Simulation summary

Q: What does r²SCAN give for a (1-12)-oriented surface of Bi$_{8}$In$_{3}$IrO$_{28}$SbTa$_{3}$ (P1, No. 1) (remark: may be polar)?
A: The E$_{surf}$ is 0.94 J/m².

Q: What does r2SCAN+U+rVV10 give for triclinic GdTi16Ge15O48 (No. 1)?
A: The shear modulus G is 30 GPa and the modulus of elasticity in tension is 77 GPa.

Q: What does r²SCAN give for andalusite-type Al$_{2}$GeO$_{5}$?
A: The magnetization M is 0.00 μ_B/atom.

Task: estimate the a fit to the RPA's screening (on r2SCAN's bands) result for Mg2CdSeS2 (Cmc21).
Answer: inverse screening length 1.20 Å⁻¹

Task: estimate the r2SCAN+rVV10 result for C$_{12}$GeSi$_{11}$ (P31m, No. 157).
Answer: theoretical density 3.49 g/cm3, energy relative to competing phases 35 meV per atom and cohesive energy (E$_{coh}$) 6.49 eV/atom

Q: What does r2SCAN+rVV10 give for Cs$_{3}$Sc$_{2}$Te$_{4}$ (P-3m1, No. 164)?
A: The enthalpy of formation is -1.30 eV/atom.

Task: estimate the r²SCAN result for Gd$_{2}$O$_{7}$Pd$_{2}$ (Imma, No. 74).
Answer: magnetization M 0.00 μ_B/atom

Task: estimate the r²SCAN result for As$_{2}$BeSi$_{2}$ (I-4m2, No. 119).
Answer: theoretical density 3.72 g/cm3 and cohesive energy (E$_{coh}$) 3.99 eV/atom

Q: What does r²SCAN give for Cd$_{4}$Ni$_{3}$O$_{10}$ (P2$_{1}$/c, No. 14)?
A: The magnetization M is 0.00 μ_B/atom.

Q: What does r²SCAN give for C$_{6}$Ga$_{3}$KO$_{6}$Ti$_{12}$ (P-62m, No. 189)?
A: The enthalpy of formation is -1.65 eV/atom.

Task: estimate the r²SCAN result for a (001)-oriented surface of HfScSi (P4/nmm, No. 129).
Answer: E$_{surf}$ 1.06 J/m²

Q: What does GGA-PBEsol give for Nb$_{6}$O (C2/m, No. 12)?
A: The shear modulus G is 68 GPa and the modulus of elasticity in tension is 183 GPa.

Q: What does r²SCAN give for O$_{4}$WY (P2/c, No. 13)?
A: The enthalpy of formation is -2.95 eV/atom.

Q: What does r²SCAN give for a (0001)-oriented surface of Ge$_{2}$Hf$_{11}$N$_{10}$ (P-3m1, No. 164) (remark: perhaps lowered by a distortion)?
A: The E$_{surf}$ is 0.25 J/m².

Q: What does r2SCAN+rVV10 give for Ta2Te3 (P63/mmc)?
A: The atomic volume is 24.7 Å³/atom.
In experiments on Ta2Te3 (C2/m), the volume is 25.83 Å³/atom (diffraction).

Task: estimate the r2SCAN+rVV10 result for F$_{3}$O$_{3}$TaZr (Pnma, No. 62).
Answer: calculated minimum direct band gap 4.24 eV

Q: What does r²SCAN give for CSi$_{3}$W$_{2}$Zr$_{3}$ (P6$_{3}$/mcm, No. 193)?
A: The magnetization M is 0.00 μ_B/atom.

Q: What does r2SCAN+rVV10 give for B$_{2}$Cd$_{3}$S$_{6}$ (R-3, No. 148)?
A: The enthalpy of formation is -0.46 eV/atom.

Task: estimate the GGA-PBEsol result for TlTaO3 (Fd-3m).
Answer: shear modulus G 84 GPa and modulus of elasticity in tension 211 GPa

Q: What does GGA-PBEsol give for Fe$_{2}$GeO$_{5}$ (Pnma, No. 62)?
A: The K$_{0}$ is 125 GPa.

Task: estimate the G0W0@r2SCAN result for BaO$_{6}$Sb$_{2}$ (P-31m, No. 162) (start: r²SCAN).
Answer: min. E$_{g}$^dir (G0W0, r2SCAN start) 5.78 eV and lowest direct bandgap relative to the fundamental bandgap (one-shot GW from r2SCAN) 0.13 eV

Q: What does r²SCAN give for Ag$_{3}$Ba$_{4}$Si$_{20}$ (P-43n, No. 218)?
A: The K$_{0}$ is 77 GPa.

Q: What does r²SCAN give for PbMg2O4 (P21/c)?
A: The enthalpy of formation is -2.03 eV/atom.

Task: estimate the GGA-PBEsol result for IrSiY (Pnma, No. 62) (compare: mixture).
Answer: GGA-PBEsol bandgap E$_{g}$ 0.00 eV
In experiments on IrSiY (Pnma), the band gap is 0 eV (a metal, no gap).